PBE gives WMoSSe3 (P3m1, No. 156) (-1% uniaxial strain along [11-20]) a calculated lowest direct band-gap energy E_dir of 1.058 eV.
r2SCAN+rVV10 gives PdTe2 (Pa-3) a cell volume per atom of 24.4 A^3/atom. As measured, PdTe2 (P-3m1) has a volume of 23.90 Å³/atom (113 K, diffraction).
PBEsol predicts that Pt6GeSi2 (P31m, No. 157) has a unit-cell parameter a of 6.606 Å, a lattice parameter c of 3.517 Å, a theoretical density of 16.23 g/cm^3, a mean nearest-neighbour distance of 2.430 Å, a smallest first-neighbour distance of platinum of 2.366 Å and a first-shell Pt bond distance (max.) of 2.880 Å.
PBE predicts that Zr3Si3N8 (Imm2, No. 44) (on the lattice of Ge3Si3N8) (remark: doubtful) has a mean clamped-ion dielectric constant of 8.924 and a directionally averaged long-wavelength refractive index of 2.987.